Computed values

Task: estimate the PBEsol+D3(BJ) result for CaZnSbH (R3m).
Answer: theoretical band gap 0.25 eV

Q: What does DFT (PBEsol) give for Pd<sub>2</sub>AuAgSn<sub>4</sub> (P2/m)?
A: The density of states within about 0.4 eV of the Fermi level is 0.372 states/eV per atom.

Q: What does DFT (PBEsol) give for La6PSb5 (C2/m)?
A: The formation energy is -1.28 eV/atom.

Q: What does SevenNet-0 (machine-learned potential) give for neutral antisite Sr on the Ac sublattice (Sr<sub>Ac</sub>) in SrAc<sub>2</sub>S<sub>2</sub>H<sub>4</sub> (I4/mmm) (45 atoms per supercell, pure elements as reference)?
A: The formation energy is 1.05 eV.

Q: What does r2SCAN meta-GGA give for BaSr<sub>4</sub>Ca<sub>8</sub>(110) (C2/m) (thickness t = 15.5 Å)?
A: The mean distance to the nearest neighbour is 3.950 Å, the distance between the film's outermost nuclei is 15.02 Å and the shortest distance between two atoms is 3.840 Å.

Q: What does r²SCAN+D3(BJ)-ATM give for a neutral O vacancy (V<sub>O</sub>) (site 1 of 4) in Ag<sub>3</sub>As<sub>2</sub>O<sub>8</sub> (P-1) (calculated in a cell of 26 atoms)?
A: The density of states within about 0.4 eV of the Fermi level is 0.324 states/eV per atom.

Q: What does r²SCAN+D3(BJ) give for a neutral B vacancy in LiYB4H16 (P-42m) (44-atom cell, from the pure elements)?
A: The formation energy is 2.84 eV.

Task: estimate the DFT-LDA result for Li<sub>2</sub>HgSiSe<sub>4</sub>(100) (I-42m) (thickness t = 8.6 Å).
Answer: ionization potential 4.73 eV

Q: What does HSE06 hybrid DFT give for Li<sub>2</sub>H<sub>4</sub>O<sub>2</sub>BrI (Pmm2)?
A: The theoretical widest gap near the Fermi level is 5.130 eV and the theoretical gap between filled and empty levels is 5.130 eV.

Q: What does HSE06 hybrid DFT give for beta2-Na2ThF6?
A: The theoretical band gap is 9.02 eV.

Q: What does HSE06 hybrid DFT give for the (001) surface of Ta11Ru (Immm) (6.9 Å film)?
A: The density of states within about 0.2 eV of the Fermi level is 0.923 states/eV per atom.

Q: What does MACE-MPA-0+D3(BJ) (machine-learned potential) give for ZrS<sub>2</sub>I<sub>2</sub> (C2/m) (remark: without LO-TO splitting)?
A: The highest zone-center phonon is 522 cm-1.

Task: estimate the r2SCAN meta-GGA result for neutral antisite Fe on the Cr sublattice (Fe<sub>Cr</sub>) (site 2 of 2) in MgFeCr<sub>4</sub>O<sub>8</sub> (Imm2) (28 atoms per supercell, pure elements as reference) (remark: doubtful: it includes the strain energy of another functional's geometry).
Answer: formation energy 2.05 eV

Task: estimate the DFT (PBEsol) result for a neutral Mo-on-Ti antisite in TiMoCo6 (P4/mmm) (32-atom cell, from the pure elements).
Answer: formation energy 1.00 eV

Task: estimate the DFT (PBEsol) result for MgLa<sub>2</sub>Al (P4/mmm).
Answer: formation energy -0.22 eV/atom

Task: estimate the r²SCAN+rVV10 result for As on the Se site (As<sub>Se</sub>) in CdHg<sub>3</sub>Se<sub>4</sub> (I-42m) (1 in every 16 substituted) (remark: doubtful: the moment doesn't fit the electron count, so bands are partly filled on this k-mesh).
Answer: net spin moment of the cell 0.500 μB and largest spin moment on one atom 0.117 μB

Q: What does HSE06 hybrid DFT give for a neutral Pd vacancy (V<sub>Pd</sub>) in Ta<sub>3</sub>Pd (Pm-3n) (supercell size: 32 atoms, chemical potential limit: Pd-rich) (remark: doubtful: it includes the strain energy of another functional's geometry)?
A: The formation energy is 4.41 eV.

Task: estimate the SevenNet-0+D3(BJ) (machine-learned potential) result for P on the S site (P<sub>S</sub>) (site 3 of 5) in Mg<sub>4</sub>Zn<sub>4</sub>S<sub>5</sub>Te<sub>3</sub> (P3m1) (1 in every 15 substituted).
Answer: substitution energy 1.79 eV

Task: estimate the r²SCAN+rVV10 result for Ga<sub>2</sub>BN<sub>3</sub>(100) (Imm2) (thickness t = 7.4 Å).
Answer: electron affinity 3.54 eV

Task: estimate the HSE06 hybrid DFT result for La<sub>2</sub>Rh<sub>4</sub>Ga<sub>3</sub>Al (P-4m2).
Answer: density of states within about 0.4 eV of the Fermi level 0.426 states/eV per atom

Task: estimate the DFT (PBEsol) result for Hf substituting for La (12-fold site) in La2Sn5 (P2/m) (1 in 8).
Answer: density of states within about 0.4 eV of the Fermi level 0.495 states/eV per atom

Q: What does DFT (PBEsol) give for MgZnScAs2 (P3m1)?
A: The volume is 19.4 Å³/atom.

Q: What does DFT (PBEsol) give for a neutral Fe vacancy (V<sub>Fe</sub>) in LaMnFeSi<sub>2</sub> (I-4m2) (25 atoms per supercell, pure elements as reference)?
A: The formation energy is 2.15 eV.

Q: What does rev-vdW-DF2 give for Pb on the Bi site (Pb<sub>Bi</sub>) in LaBiAl<sub>2</sub>O<sub>6</sub> (R3) (1 in every 4 substituted)?
A: The net spin moment of the cell is 0.965 μB and the largest spin moment on one atom is 0.184 μB.

Task: estimate the EAM (force field) result for MoPt<sub>2</sub> (Immm).
Answer: volume 15.4 Å³/atom
In the lab, it shows a volume of 15.06 Å³/atom (diffraction).

Task: estimate the HSE06 hybrid DFT result for Mg<sub>2</sub>Cd<sub>2</sub>S<sub>3</sub>Te(11-20) (P3m1) (thickness t = 4.2 Å).
Answer: theoretical band gap 3.56 eV

Task: estimate the EAM (force field) result for CoPtNiAl (R3m) (remark: doubtful: it relaxed to a cell whose proportions differ from the given one's by over 8%).
Answer: bulk modulus 158 GPa

Task: estimate the DFT (PBEsol) result for MnPd3Ga2 (P4/mmm) (remark: without LO-TO splitting).
Answer: highest zone-center phonon 225 cm-1

Q: What does MACE-MPA-0 (machine-learned potential) give for a neutral Ba vacancy (V<sub>Ba</sub>) in Ba<sub>2</sub>TiTaO<sub>6</sub> (Fm-3m) (40 atoms per supercell, pure elements as reference)?
A: The formation energy is 2.06 eV.

Task: estimate the DFT (PBEsol) result for a neutral Ga vacancy (V<sub>Ga</sub>) in LaHfAu<sub>2</sub>Ga<sub>2</sub> (Amm2) (24 atoms per supercell, pure elements as reference).
Answer: formation energy 2.30 eV

Task: estimate the TM result for ZrTeSe<sub>4</sub> (C2/m).
Answer: hole mass (harmonic mean over directions) 0.211 m_e

Task: estimate the r²SCAN+SOC result for HgZn<sub>4</sub>Se<sub>2</sub>Te<sub>3</sub> (R3m) (remark: doubtful: it includes the strain energy of another functional's geometry).
Answer: formation energy -0.54 eV/atom